{"compound": "β-disodium disulfide", "method": "DFT-LDA", "remark": "doubtful: it includes the strain energy of another functional's geometry", "formation energy from the elements [eV/atom]": -1.00, "lab value": "formation enthalpy -398 kJ/mol for Na2S2 (powder, 298.15 K, experimental value quoted from the National Bureau of Standards tables)"}
{"compound": "LaRhGe3", "space_group": "I4mm", "method": "MACE-MPA-0 (machine-learned potential)", "volume [Å3/atom]": 20.3}